Calculated properties

r2SCAN predicts that Mn4GaSi3 (space group R3) has a total magnetic moment per atom of 1.1 μB per atom.
HSE06+D3(BJ) predicts that WHf2SSe5 (space group Cm) has a theoretical E_gap of 0.0 eV.
PBEsol+D3(BJ) predicts that Li2MgBr4 (space group Cmmm) (remark: doubtful: it includes the strain energy of another functional's geometry) has an enthalpy of formation of -1.8 eV atom⁻¹.
GW (G0W0@HSE06) predicts that As2SnTeSe4 (space group P1) (on the lattice of Sb2SnTeSe4) has a theoretical E_gap of 2.0 eV.
rev-vdW-DF2 gives CdGeI4 (space group C2/m) (remark: doubtful) an average electron effective mass of 0.46 m₀.
SevenNet-0 (machine-learned potential) gives SrPdSb (space group P63/mmc) a C44 of 15.27 GPa, a Poisson's ratio (Voigt–Reuss–Hill average) of 0.347, a longitudinal sound velocity vl (polycrystalline) of 3.542 km/s, a speed of sound (shear waves, polycrystal) of 1.713 km/s and a ΘD (elastic) of 189.4 K.
r2SCAN predicts that PtPdNiGa (space group Pmmm) has an enthalpy of formation of -0.4 eV atom⁻¹.
r2SCAN+D4 predicts that ordered Al0.625Ga0.375Sb0.5As0.5 (space group Cm) has an average electron effective mass of 0.20 m₀.
rVV10 predicts that ordered MgTe0.375Se0.625 (space group Cm) has a theoretical Eg^dir of 1.591 eV.
HSE03 predicts that SnGeSi4 (space group P3m1) has a theoretical E_gap of 0.5 eV.
LDA+SOC gives BaIrO3 (space group P63/mmc) a mean atomic volume of 14 Å^3/atom. Experimentally, BaIrO3 (Pm-3m) has a volume of 13.79 Å³/atom (diffraction).
PBEsol predicts that ZrTiGe (space group P-62m) (at 5 GPa) has a mean atomic volume of 18 Å^3/atom.
PET-OMat-S (machine-learned potential) predicts that MgCdBeSnS4 (space group I-4) has a lowest q = 0 optical phonon frequency ν_opt (minus sign if imaginary) of 61.14 1/cm.
GW (G0W0@PBE) gives CsCl-type MgLa a density of states N(E) averaged over approximately EF ± 0.2 eV of 0.884 states/eV per atom and a mean magnitude of the group velocity on the Fermi surface of 4.071 10⁵ m/s.
LAK gives stibivanite (Sb2VO5) (space group C2/c) (spins alternating (001) planes) (remark: doubtful: it includes the strain energy of another functional's geometry) an energy relative to the ferromagnetically initialized configuration of 0.17 meV per V atom.
PET-MAD-S 1.6 (machine-learned potential) gives SrCu2SnSb2 (space group P-3m1) a C44 of 27.68 GPa, a Poisson's ratio (Voigt–Reuss–Hill average) of 0.295, a longitudinal sound velocity vl (polycrystalline) of 3.660 km/s, a speed of sound (shear waves, polycrystal) of 1.974 km/s and a ΘD (elastic) of 225.5 K.
HSE06+D3 predicts that CBr3F3Ge (space group C2/m) (at 2 GPa) has a theoretical E_gap of 4.7 eV.
TM predicts that bcc Y (space group Im-3m) (at 2 GPa) has a mean atomic volume of 31 Å^3/atom. In the lab, Y (P63/mmc) at ambient pressure shows a volume of 33.01 Å³/atom (diffraction).
r2SCAN gives ordered CoS0.5Se0.5 (space group I-42d) a mean atomic volume of 16 Å^3/atom.
HSE06 gives Rb2TlPO4 (space group Imm2) (on the lattice of K2TlPO4) a threshold energy for strong absorption (10 per micrometer) of 5.520 eV, a reflectance at 589 nm of 7.429 %, a refractive index n (λ = 589 nm) of 1.749, an extinction coefficient at 589 nm of 0.000, a refractive index n (λ = 193 nm) of 2.041 and an extinction coefficient at 193 nm of 0.478.
HSE06 gives Ga6PAs5 (space group C2) (+3% uniaxial strain along [100]) an average electron effective mass of 0.06 m₀.
MACE-MPA-0 (machine-learned potential) gives Cr2Ru3Rh3Hg4 (space group Pmmm) a lowest q = 0 optical phonon frequency ν_opt (minus sign if imaginary) of -39.18 1/cm.
MACE-MPA-0+D3(BJ) (machine-learned potential) gives CsMg3ZnPAs2 (space group Pmm2) (-1.5% biaxial strain in the (010) plane, other dimensions held) a total energy per atom referenced to zero strain of 2.608 meV atom⁻¹ and a direction-averaged in-plane stress σip (positive for tension) of -1.234 GPa.
PBEsol predicts that Cu4Ag (space group I4/m) has a mean atomic volume of 12 Å^3/atom.